Simulation summary

formula, space group, system, theory, computed band gap E_g [eV], experiment
Mo3S3Te5W, Pm, P = 1 GPa, GLLB-SC, 1.10, -
MoO2 (molybdenum dioxide), -, "freestanding sheet, strained +1% along both in-plane axes", HSE06, 1.33, -
CoGeTi, P-62m, (11-20)-plane biaxial strain: -1.2%, PBE, 0.00, -
wurtzite magnesium telluride, P6_3mc, -, GW (G0W0@PBE), 3.53, "band gap = 3.49 eV (β, wurtzite, direct)"
CdSnO3 (cadmium metastannate), C2/m, -, HSE06@PBE, 2.09, CdSnO3 (Pnma): optical gap = 3.0 eV (at an unstated temperature)
AlGaIn2P4, P1, "Cm ordered phase, 46% dissimilar pairs", HSE06, 1.81, "Al0.25Ga0.25In0.5P (alloy, F-43m): band gap = 2.25 eV (disordered alloy, at direct-indirect crossover composition)"
GaAl4P4As, R3m, at 6 GPa, LDA, 1.17, -
BaSi2 (barium disilicide), P6/mmm, P = 2 GPa, r2SCAN+D3(BJ), 0.00, BaSi2 (Pnma) at ambient pressure: band gap = 1.3 eV
cubic magnesium hexafluorozirconate, -, P = 5 GPa, HSE06@PBE, 9.68, -
Mo3S5Se3Ta, P3m1, (0001)-plane biaxial strain: +1%, rev-vdW-DF2, 0.00, -
cubic potassium niobium oxide, -, "(001) plane strained biaxially by +2%, remaining dimensions unchanged", GW (G0W0@LDA), 2.41, -
S4SnZr, -, freestanding sheet, HSEsol, 1.08, -
GeHg2SnO5, P3m1, at 4.5 GPa, r2SCAN+D3(BJ), 0.00, -
AuKS5, Ibam, sheared by +2.4% between the [010] and [001] axes, HSE06@PBE, 2.59, -
SiSn, Pmm2, -, HSE03, 0.18, -
GaInS2, P-6m2, constrained to the InGaSe2 lattice, GW (G0W0@PBE), 1.34, -
defect chalcopyrite zinc thiogallate, I-4, -, AM05, 2.42, -
tetragonal PTO, -, "(110) plane strained biaxially by +3%, remaining dimensions unchanged", r2SCAN, 2.08, -
F4PbSr, R-3m, constrained to the BaSrF4 lattice, r2SCAN, 5.00, -
GaN2Sc, P3m1, -, PBEsol, 2.01, -
GeMoO4, Cmmm, -, PBEsol, 0.00, -
LiNaS2, P3m1, (0001)-plane biaxial strain: +1.5%, GW (G0W0@PBE), 2.84, -
W3MoO12, I4mm, "-2.4% uniaxial strain along [110], other dimensions held", HSE06@PBE, 2.00, -
O8Si3Sn, C2/m, (010)-plane biaxial strain: +2%, PBEsol, 3.12, -